Within r2SCAN, ScPt2Si (space group P63/mmc, #194) is found to have a mass per unit volume of 11.75 g cm⁻³, an energy relative to competing phases of 59 meV/atom, a cohesive energy per atom of 6.17 eV atom⁻¹ and a density of states at the Fermi energy of 0.30 per eV per atom.

Within r2SCAN+D4, SbICl2 (space group Pnma, #62) is found to have an atomic volume of 34.2 A^3/atom.

Ba2CrWO6 (space group I4/mmm, #139) was studied in r2SCAN+U, where its ΔEf equals -2.73 eV atom⁻¹.

KOsO2(OH)2 (space group P21) was studied in r2SCAN, where its ΔEf equals -1.22 eV atom⁻¹.

Li3NiF5 (space group P1) was studied in r2SCAN+U, where its ΔEf equals -2.86 eV atom⁻¹.

ZnAl2O4 spinel (space group Fd-3m, #227) was studied in r2SCAN, where its rigidity modulus equals 110 GPa and its Young's modulus equals 281 GPa. In experiments on ZnAl2O4 (Fd-3m), the shear modulus is 95.1 GPa (gahnite, Voigt-Reuss-Hill average, Brillouin scattering) and the Young's modulus is 282 GPa (polycrystal).

Within PBE, LiSmO2 (space group Pnma, #62) is found to have a ΔEf of -2.82 eV atom⁻¹.

wurtzite BeTe was studied in r2SCAN, where its atomic volume equals 22.6 A^3/atom.

ZrCrGe (space group Pnma, #62) was studied in PBE, where its atomic volume equals 16.7 A^3/atom.

Co5O8 (space group F-43m, #216) was studied in PBE, where its mass per unit volume equals 5.39 g cm⁻³, its energy relative to competing phases equals 31 meV/atom, its cohesive energy per atom equals 4.84 eV atom⁻¹ and its density of states at the Fermi energy equals 0.99 per eV per atom.

Fe3As (space group Fm-3m) was studied in r2SCAN, where its atomic volume equals 12.1 A^3/atom.

Within HSE06, FeOCl-type ZrNBr is found to have a calculated band gap of 2.88 eV.

Within r2SCAN+rVV10, PdBrCl (space group P21/m, #11) is found to have a mass per unit volume of 4.96 g cm⁻³, an energy relative to competing phases of 41 meV/atom and a cohesive energy per atom of 2.93 eV atom⁻¹.

RaBaFeWO6 (space group I-4m2, #119) was studied in r2SCAN+U, where its maximum on-site magnetic moment equals 3.46 μ_B, its magnetisation μ0M equals 0.00 T and its energy of the lowest non-ferromagnetic order relative to the ferromagnetic state equals -4 meV per magnetic atom.

Mn3Cu4As3 (space group Cmcm) was studied in r2SCAN+rVV10, where its total magnetic moment per atom equals 0.00 μ_B/atom.

Fe(OH)Cl (space group Cmc21, #36) was studied in r2SCAN, where its maximum on-site magnetic moment equals 3.37 μ_B, its magnetisation μ0M equals 0.00 T and its energy of the lowest non-ferromagnetic order relative to the ferromagnetic state equals -1 meV per magnetic atom.

Within r2SCAN, CsCuF3 (space group Pbcn, #60) (remark: the magnetic order is undecided) is found to have a maximum on-site magnetic moment of 0.75 μ_B, a magnetisation μ0M of 0.13 T and an energy of the lowest non-ferromagnetic order relative to the ferromagnetic state of 0.0 meV per magnetic atom.

Zr4TcB2As (space group I4/mcm, #140) was studied in the RPA on formation and cohesion (on PBEsol's orbitals), where its RPA cohesive energy equals 6.46 eV atom⁻¹.

Al3CrO6 (space group R3, #146) was studied in PET-OMat, harmonic (on a structure that the potential relaxed and DFT didn't), where its frequency of the softest zone-centre optic mode with a machine-learning interatomic potential (negative when imaginary) equals 274 cm-1, its highest zone-centre mode wavenumber from an ML force field neglecting LO/TO splitting equals 703 cm-1, its MLIP-predicted frequency of the softest cell-doubling mode (negative for an unstable mode) equals 186 cm-1, its imaginary soft-mode frequency from an ML potential (most negative value, 0 if none) equals 0 cm-1, its highest phonon wavenumber calculated with a machine-learning force field equals 782 cm-1 and its average phonon frequency from a machine-learning interatomic potential equals 456 cm-1.

Within r2SCAN, Co3P (space group Cmcm) is found to have a ΔEf of -0.23 eV atom⁻¹.

NOBr3 (space group P21/m) was studied in r2SCAN+D4, where its ΔEf equals 0.05 eV atom⁻¹.

ScTiSi (space group P-62m) was studied in PBE, where its mass per unit volume equals 3.72 g cm⁻³, its energy relative to competing phases equals 55 meV/atom, its cohesive energy per atom equals 5.29 eV atom⁻¹ and its density of states at the Fermi energy equals 1.34 per eV per atom.

Within r2SCAN+rVV10, Sm2MgN4S (space group P4/nmm, #129) is found to have a mass per unit volume of 5.02 g cm⁻³.

Within r2SCAN+U, CdMnO3 (space group Pnma) (remark: the magnetic order is undecided) is found to have a total magnetic moment per atom of 0.60 μ_B/atom.